orthorhombic ordered Hf<sub>0.5</sub>Ti<sub>0.5</sub>N (Pmmn), (001) plane strained biaxially by -3%, remaining dimensions unchanged | PBE | lowest optical-branch frequency at the BZ center (negative for an imaginary mode): 133.2 cm^-1
Sb2S2Te (I4/mmm), at 4 GPa | PBEsol | lowest optical-branch frequency at the BZ center (negative for an imaginary mode): -43.07 cm^-1
Pb3HfNb2O9 (Cmmm) | MACE-MPA-0 (machine-learned potential) | lowest optical-branch frequency at the BZ center (negative for an imaginary mode): -60.10 cm^-1
CuPt-ordered In<sub>0.5</sub>Ga<sub>0.5</sub>Sb, under uniaxial strain of +2% in the [11-20] direction, other dimensions fixed | PBEsol | lowest optical-branch frequency at the BZ center (negative for an imaginary mode): 34.68 cm^-1
grattarolaite (Fe<sub>3</sub>PO<sub>7</sub>) (R3m) | PBEsol (remark: not the ground state) | lowest optical-branch frequency at the BZ center (negative for an imaginary mode): 49.98 cm^-1
wurtzite aluminum antimonide, biaxial ε<sub>∥</sub> = +0.5%, (11-20) plane | PBEsol | lowest optical-branch frequency at the BZ center (negative for an imaginary mode): 44.85 cm^-1
rhombohedral CdSnO<sub>3</sub> (cadmium metastannate) (R32) | PBE | lowest optical-branch frequency at the BZ center (negative for an imaginary mode): 73.99 cm^-1
CsSrF3 (Pm-3m) | PBE (remark: doubtful) | lowest optical-branch frequency at the BZ center (negative for an imaginary mode): 68.68 cm^-1
rhombohedral InGaO<sub>3</sub> (R32) | PBE | lowest optical-branch frequency at the BZ center (negative for an imaginary mode): 123.5 cm^-1
orthorhombic SnO<sub>2</sub> (tin dioxide) (C222<sub>1</sub>) | PBEsol | lowest optical-branch frequency at the BZ center (negative for an imaginary mode): -63.22 cm^-1 | relative permittivity ε<sub>r</sub> (electronic contribution, averaged over directions): 3.012 | orientationally averaged refractive index in the long-wavelength limit: 1.736 [experiment: SnO2 (P42/mnm): electronic permittivity = 4.05 (average over crystal directions), refractive index = 2 (mean index)]
FeAu4 (R-3m) | EAM (force field) | lowest optical-branch frequency at the BZ center (negative for an imaginary mode): 32.97 cm^-1
cubic LaAl<sub>2</sub> (lanthanum dialuminide) (Fd-3m), using the CaAl<sub>2</sub> cell parameters | PBE | lowest optical-branch frequency at the BZ center (negative for an imaginary mode): 117.4 cm^-1
CsRbBr2 (P-3m1) | PBE | lowest optical-branch frequency at the BZ center (negative for an imaginary mode): 40.31 cm^-1 | relative permittivity ε<sub>r</sub> (electronic contribution, averaged over directions): 2.499
CrTaS4 (Cmmm) | SevenNet-l3i5 (machine-learned potential) | lowest optical-branch frequency at the BZ center (negative for an imaginary mode): -64.72 cm^-1
rhombohedral Sn<sub>5</sub>Si<sub>9</sub> (R3m) | MACE-MPA-0 (machine-learned potential) | lowest optical-branch frequency at the BZ center (negative for an imaginary mode): 31.28 cm^-1
tetragonal YTaO<sub>4</sub> (yttrium tantalate) (P-4m2) | r2SCAN | lowest optical-branch frequency at the BZ center (negative for an imaginary mode): -179.8 cm^-1